First-principles data

When Ag substituting for Mn in MnAl12 (Im-3) (1 in 4) is calculated with mBEEF (remark: doubtful: it includes the strain energy of another functional's geometry), the ΔE_sub is 1.46 eV.
We ran r²SCAN on the (1 0 1) surface plane of tetragonal PtSn4 (P4/nbm) (8.5 Å slab) and found that its work function Φ is 4.23 eV. In the lab, PtSn4 (orthorhombic PtSn4, Ccce) shows a work function of 4.7 eV (film, (010) face, photoemission secondary electron cut-off).
When TaFeB4 (P6/mmm) is calculated with OFR2 (remark: doubtful: it includes the strain energy of another functional's geometry), the formation energy from the elements is -0.38 eV/atom.
We ran v2-sregTM on Zr3IrRhAuZn3 (P3) and found that its D(E) averaged from about 0.4 eV below to about 0.4 eV above E_F is 0.608 states/eV per atom.
When monoclinic RbAgAu2Se2 (C2/m) is calculated with SG4, the effective mass of electrons is 0.33 m_0.
When monoclinic Sr3Pd2Sn3 (C2/m) is calculated with HSE, the D(E) averaged from about 0.2 eV below to about 0.2 eV above E_F is 0.402 states/eV per atom.
When a sheet of rhombohedral Bi2Te3 (R-3m) (1 layer) is calculated with HSE, the computed minimum direct band gap is 1.732 eV. Measurements on bulk Bi2Te3 (R-3m) find a smallest direct gap of 0.18 eV.
We ran HSE on Zr_W in cubic NbWMo2 (F-43m) (1 out of 8) and found that its D(E) averaged from about 0.4 eV below to about 0.4 eV above E_F is 0.463 states/eV per atom.